DFT results

According to PBEsol+DMFT, a (110)-oriented film of Co2Pt (approximately 7 Å thick, {100} in cubic notation, with nickel replacing the outermost cobalt) has a largest lasting moment of a d shell in the paramagnet of 1.245 μB, a largest instantaneous moment of a d shell of 1.761 μB and a mass enhancement of the quasiparticles of 2.956.

At the HSE06 level, I substituting for Te in AgCuGa2Se2Te2 (space group C2) (1 in 10) (remark: doubtful) shows a substitution energy of 1.1 eV.

At the AM05 level, Ta3B4 (space group Immm) shows a density of states within about 0.4 eV of the Fermi level of 0.273 states/eV per atom.

At the GGA-PBEsol level, a Co3PdNi6(010) slab (space group P21/m) (7.0 Å thick film) shows a net magnetic moment of 1.0 μB/atom.

According to MACE-MPA-0 (machine-learned potential), a neutral Mo vacancy (next to 4 Mo and 12 V) in HfV8Mo3 (space group P3m1) (36-atom cell, μi = μi(pure element)) has a formation energy of 4.2 eV.

According to GGA-PBEsol, a CaRu2O6(11-20) slab (space group P-31m) (10.4 Å thick film) has an ionization energy of 5.3 eV.

At the HSE06 level, the (101) surface of MnAu4Ag (space group P4/mmm) (6.3 Å film) (remark: not the ground state) shows a theoretical band gap of 0.0 eV.

According to rMS-RPBEl, NaLiTe (space group P4/nmm) (remark: doubtful: it includes the strain energy of another functional's geometry) has a formation energy of -1.0 eV/atom.

At the GGA-PBEsol level, a neutral Ga vacancy in CaPd4Ga2Al (space group R-3m) (32-atom cell, μi = μi(pure element)) (remark: doubtful) shows a formation energy of 2.2 eV.

At the r2SCAN+rVV10 level, Sn-site Bi in Pb5SnS5Se (space group P3m1) (1/4 substitution) (remark: doubtful: it includes the strain energy of another functional's geometry) shows a substitution energy of 0.4 eV.

At the GGA-PBEsol level, Bi3AsSe3O4 (space group Amm2) shows a formation energy of -0.8 eV/atom.

At the GGA-PBEsol level, TaTiSi (space group P4/mbm) shows a formation energy of -0.7 eV/atom.

At the r2SCAN+D3(BJ) level, a neutral S vacancy (site 2 of 6) in HfSn3S6Se2 (space group P3m1) (supercell size: 36 atoms) shows a mean outward shift of the defect site's first shell of neighbours of 0.068 Å and a largest shift of a host atom of 0.619 Å.

According to GGA-PBEsol, AuGeP2 (space group I-42d) has a density of states within about 0.4 eV of the Fermi level of 0.424 states/eV per atom.

According to r²SCAN, a neutral Ni antisite on the Co site in Fe5Co2Ni (space group I4/mmm) (supercell size: 32 atoms) has a density of states within about 0.4 eV of the Fermi level of 0.655 states/eV per atom, a spin polarisation near the Fermi level of -57.22 %, a net spin moment of the cell of 74.41 μB and a largest spin moment on one atom of 3.053 μB.

According to GGA-PBEsol, a Sr2SbBr(001) slab (space group I41/amd) (10.0 Å thick film) has a theoretical smallest direct gap of 0.965 eV.

According to HSE12, O-site N (site 11 of 12) in Fe9Al15O32 (space group C2/m) (1/32 substitution) (remark: not the ground state) has a net spin moment of the cell of 38 μB and a largest spin moment on one atom of 4.182 μB.

At the GGA-PBEsol level, Cs3RbTeSSe4 (space group Cm) shows a mean electron effective mass of 0.47 m_e.

According to PET-OMat-S (machine-learned potential), CoNi5PdSb (space group I212121) has a bulk modulus of 170 GPa.

At the DD-r2SCANH level, Cl-site Se in GdOCl (space group P4/nmm) (1/8 substitution) shows a theoretical widest gap near the Fermi level of 3.659 eV, a theoretical gap between filled and empty levels of 2.093 eV, a net spin moment of the cell of 57 μB and a largest spin moment on one atom of 6.955 μB.

At the r²SCAN level, Pb4S2SeTe (space group C2/m) shows a shortest distance between two atoms of 3.002 Å.

According to GGA-PBEsol, Fe2Ir4Pt3 (space group C2/m) (remark: not the ground state) has a net magnetic moment of 0.6 μB/atom.

At the r²SCAN level, an AgAl5(10-10) slab (space group P-3m1) (9.9 Å thick film) shows a work function of 4.2 eV.

According to HSE06+D3(BJ), Ag-site Na in AgNCO (space group Cmcm) (25% Na doping) has a theoretical widest gap near the Fermi level of 4.269 eV and a theoretical gap between filled and empty levels of 4.269 eV. Experimentally, undoped AgNCO (Cmcm) has an optical gap of 4.0 eV (optical).

According to r²SCAN, a La3RhAl3Sn2(10-10) slab (space group P-62m) (12.9 Å thick film) has a work function of 3.0 eV.

According to SCAN, Y2Sc2Cu4O4TeSe3 (space group I4mm) (remark: doubtful: it includes the strain energy of another functional's geometry) has an energy of mixing from YScCu2O2Se2 and YScCu2O2Te2 in the P4mm structure of -0.634 meV/atom.

At the SevenNet-0 (machine-learned potential) level, a Ti3IrCo2(10-10) slab (space group P-3m1) (3.7 Å thick film) shows a surface energy of 1.9 J/m2.

At the GAM level, Mg-site Cr in B1 MgO (1/27 substitution) shows a net spin moment of the cell of 4.001 μB and a largest spin moment on one atom of 3.716 μB.

According to HISS+SOC, a CuGe2As3(010) slab (space group Imm2) (5.9 Å thick film) has a density of states within about 0.2 eV of the Fermi level of 0.171 states/eV per atom.

According to r2SCAN+rVV10, Si-site Pd in A15 Cr3Si (1/8 substitution) has a density of states within about 0.4 eV of the Fermi level of 0.669 states/eV per atom.

According to GGA-PBEsol, ScCoH3 (space group Cmcm) has an elastic Debye temperature of 680.7 K.

At the DD-RSH-CAM level, a neutral O vacancy (next to 1 Pb and 1 Ti) in Ba3Ti2PbO9 (space group P-3m1) (30-atom cell) shows a theoretical widest gap near the Fermi level of 4.069 eV and a theoretical gap between filled and empty levels of 4.069 eV.